Simulation summary

PET-MAD-S 1.6 (machine-learned potential) predicts that ordered Si₀.₅Ge₀.₅ [P6₃/mmc, no. 194] has a Hill-averaged shear modulus GH of 32.68 GPa, a polycrystalline Young's modulus (Hill) of 86.79 GPa, a structural energy difference relative to the Cm form of 491.5 meV per atom, a Poisson's ratio νH in the Hill approximation of 0.328, a polycrystalline longitudinal sound velocity of 5.204 km/s and a shear sound speed (polycrystalline) of 2.633 km/s.
PET-OMat-S (machine-learned potential) gives AgCrS₂ [R3m, no. 160] a lowest q = 0 optical phonon frequency ν_opt (minus sign if imaginary) of 28.40 cm-1.
PBEsol+D3 predicts that B3 AlAs (under biaxial strain of +2.25% in the (001) plane) has an elastic strain energy of 7.204 meV per atom and a mean biaxial stress (tension positive) of 2.219 GPa.
r2SCAN meta-GGA gives TaVNb₂O₁₀ [Cm, no. 8] (under 5 GPa) (remark: doubtful: the cells may differ in a second way, such as a distortion that only some of them made, so their differences needn't come from the stated change) a conduction-band effective mass of 0.99 m_e.
DFT-LDA predicts that GaAlNP [P3m1] (-2% biaxial strain in the (0001) plane) has an elastic strain energy of 9.907 meV per atom and a mean biaxial stress (tension positive) of -5.624 GPa.
GGA-PBE gives CdHgSeTe [R3m] a formation energy from the elements of -0.36 eV per atom.
r2SCAN meta-GGA gives TiSn3S4Se4 [Cm] (-1.5% uniaxial strain along [100]) a cell parameter a of 12.46 angstrom, a length of lattice vector b of 7.614 angstrom, a lattice parameter c of 7.397 angstrom, a crystal density of 4.776 g cm⁻³, a mean distance to the closest neighbouring atom of 2.549 angstrom and a distance from titanium to the closest atom in its first coordination shell of 2.392 angstrom.
GGA-PBEsol predicts that SnGe3 [R3m] (+1% biaxial strain in the (0001) plane) has a cell volume per atom of 26.1 Å^3/atom.
When FeSi (P213) is measured, the smallest direct gap is 0.07 eV (cubic FeSi (B20), single crystal, 7 K, spectroscopic ellipsometry). TPSS gives epsilon-FeSi a theoretical Eg^dir of 0.209 eV.
DFT-LDA predicts that ZrV [Cmmm, no. 65] (remark: doubtful) has a net magnetic moment μ of 0.00 μB/atom.
Measurements on WSe2 (monolayer, P63/mmc) find a hole mass of 0.45 m_e (monolayer, temperature dependence of Shubnikov-de Haas oscillation amplitude). GGA-PBE gives 2H-WSe2 [P63/mmc] a reciprocal of the direction-averaged inverse hole effective mass of 0.896 m_e.
Experimentally, unstrained TiCo2Al (Fm-3m) has an ordered moment of 0.35 μB (for Co). RPBE gives TiCo₂Al [P4/mmm, no. 123] (-3% axial strain in the [001] direction) a DOS within ~0.2 eV of EF of 0.408 states/eV per atom, a mean Fermi velocity ⟨vF⟩ of 3.364 10⁵ m/s, a spin polarization around the Fermi energy of 58.31 % and a largest atomic spin magnetic moment of 0.583 Bohr magnetons.